Zn₅MgO₆ (P3m1, No. 156), (101̄0) in-plane biaxial strain of +0.8% by GGA-PBE → mean atomic volume 12.5 Å3/atom
Ni₃IrSi₄ (Pm, No. 6) by GFN1-xTB (tight binding) (remark: doubtful: it relaxed to a cell whose proportions differ from the given one's by over 8%; without LO-TO splitting) → maximum zone-center phonon frequency (no LO-TO splitting) 341 cm-1
lanthanum copper oxyselenide (P4/nmm, No. 129) by PET-OMAD-S+D3(BJ) (machine-learned potential) (remark: doubtful: it relaxed to a cell whose proportions differ from the given one's by over 8%) → mean atomic volume 16.5 Å3/atom [measured: volume = 18.19 Å³/atom (diffraction)]
Ag₂TlPS₄ (I4̄2m, No. 121) by LAK (remark: doubtful: it includes the strain energy of another functional's geometry) → formation energy per atom -0.43 eV atom⁻¹